Q: What does DFT (PBE) give for a neutral O self-interstitial (O_i) in ilmenite-type MnNiO3 (40-atom supercell, elemental reference states)?
A: The defect formation energy is 2.96 eV.

Task: estimate the DFT (PBEsol) result for rock-salt CdS (Fm-3m).
Answer: lattice parameter a 5.405 Å
As measured, it has a = 5.464 Å (powder).